Computed values

| formula | symmetry | system | lab value | method | remark | result |
|---|---|---|---|---|---|---|
| GaInPAs | R3m | +2.4% biaxial strain parallel to (0001), zero out-of-plane strain | - | r2SCAN+D3(BJ) | - | calculated smallest direct gap 0.306 eV |
| hexagonal cadmium telluride | P63mc | (0001) in-plane biaxial strain of -0.8% | unstrained CdTe (F-43m): highest zone-centre phonon = 141 cm⁻¹ (Raman scattering) | WC | without LO-TO splitting | highest zone-center phonon frequency 158 cm⁻¹ |
| Ru3ZrB2 | P6/mmm | - | - | DFT (LDA) | doubtful: it includes the strain energy of another functional's geometry | formation energy -0.47 eV per atom |
| TaSbO5 | Amm2 | - | - | DFT-PBEsol | - | formation energy -2.11 eV per atom |
| Sn2Cu3Ni3 | Pmm2 | (100) in-plane biaxial strain of +1% | - | DFT-PBEsol | - | density of states within about 0.2 eV of the Fermi level 0.519 states/eV per atom; energy relative to the unstrained cell 1.702 meV/atom; mean in-plane stress, positive in tension 2.226 GPa |
| L12 AlPt3 | - | (001) in-plane biaxial strain of +1.6% | - | revPBE | - | volume 15.4 Å³ per atom |
| Sn4Cu3Au4Pd | C2/m | 6 GPa | - | DFT-r2SCAN | - | density of states within about 0.4 eV of the Fermi level 0.295 states/eV per atom |
| AlGaW4C2 | P-6m2 | in the unit cell of Cr4GaAlC2 | - | optB88-vdW | - | density of states within about 0.2 eV of the Fermi level 0.461 states/eV per atom |
| ordered FeSe0.25Te0.75 | P4mm | - | - | PBE+D3(BJ) | - | density of states within about 0.2 eV of the Fermi level 0.665 states/eV per atom; spin polarisation near the Fermi level 20.26 %; largest spin moment on one atom 2.012 μB |
| FeV2Na3O6 | C2/m | - | - | DFT-r2SCAN | - | largest spin moment on one atom 4.060 μB |
| ordered Sc0.8In0.2N | C2/m | - | - | DFT-PBEsol | - | hole mass (harmonic mean over directions) 0.512 m_e |
| GaAl2InAs3Sb | Cm | ordering with Cm symmetry, 46% of pairs unlike | - | DFT-HSE06 | doubtful: it includes the strain energy of another functional's geometry | energy relative to the Cm order with 54% unlike pairs 0.149 meV/atom |
| GeSiN2O | Cm | -1.5% uniaxial strain along [100] | - | DFT-PBE | - | longest distance from N to its first shell of neighbours 1.851 Å; mean transverse strain 0.256 % |
| Ge3Si3N8 | R3 | -0.75% uniaxial strain along [0001] | - | DFT-PBE | - | mean electron effective mass 0.34 electron masses |
| CrKCsF6 | F-43m | - | - | PW91 | - | density of states within about 0.2 eV of the Fermi level 0.828 states/eV per atom; spin polarisation near the Fermi level 100 %; largest spin moment on one atom 1.845 μB |
| ordered Mg0.5Zn0.5O | R3m | +2.4% [11-20] uniaxial strain | - | DFT-PBE | - | mean transverse strain -0.843 % |